Simulation summary

* MgHf3N4 in Pm-3m: HSE06 hybrid DFT mean density of states in a window of roughly ±0.2 eV centred on EF 0.117 states/eV per atom
* NbCo4Al in F-43m, uniaxially strained by -0.75% along [001]: DFT (PBEsol) mean density of states in a window of roughly ±0.2 eV centred on EF 1.229 states/eV per atom, strain energy Es 0.455 meV/atom, uniaxial tensile stress (negative in compression) -1.665 GPa
* La2Zn3 in P-3m1, lattice fixed to that of Sr2Zn3: DFT (PBEsol) mean density of states in a window of roughly ±0.2 eV centred on EF 1.074 states/eV per atom, direction-averaged ωp 2.982 eV, ab-plane unscreened plasma frequency 3.414 eV, orientationally averaged ρλ figure of merit 18.70 10⁻¹⁶ Ω m², product of resistivity and electron mean free path in the ab plane 15.04 10⁻¹⁶ Ω m², c-axis resistivity scaling figure of merit (ρ0λ) 36.51 10⁻¹⁶ Ω m²
* Nb2SnS2Se4 in P3m1: DFT-LDA mean density of states in a window of roughly ±0.2 eV centred on EF 0.508 states/eV per atom
* delafossite PdCoO2 in R-3m, at 2.5 GPa: r2SCAN+rVV10 mean density of states in a window of roughly ±0.2 eV centred on EF 0.115 states/eV per atom, direction-averaged ωp 3.875 eV, ab-plane unscreened plasma frequency 4.742 eV, orientationally averaged ρλ figure of merit 22.98 10⁻¹⁶ Ω m², product of resistivity and electron mean free path in the ab plane 15.34 10⁻¹⁶ Ω m², c-axis resistivity scaling figure of merit (ρ0λ) 5557 10⁻¹⁶ Ω m² [experiment: PdCoO2 (R-3m) at ambient pressure: plasma energy 4.13 eV (in the basal plane, Drude-Lorentz fit to infrared conductivity)]
* TiNbSi2 in C2/m: optB86b-vdW mean density of states in a window of roughly ±0.2 eV centred on EF 0.555 states/eV per atom, mean magnitude of the group velocity on the Fermi surface 4.715 10⁵ m/s
* SrIn4Bi2 in C2/m: HSE06 hybrid DFT mean density of states in a window of roughly ±0.2 eV centred on EF 0.429 states/eV per atom
* TiNbC2 in Pmm2, on the lattice of WNbC2: MS-PBEl mean density of states in a window of roughly ±0.2 eV centred on EF 0.781 states/eV per atom, mean magnitude of the group velocity on the Fermi surface 2.795 10⁵ m/s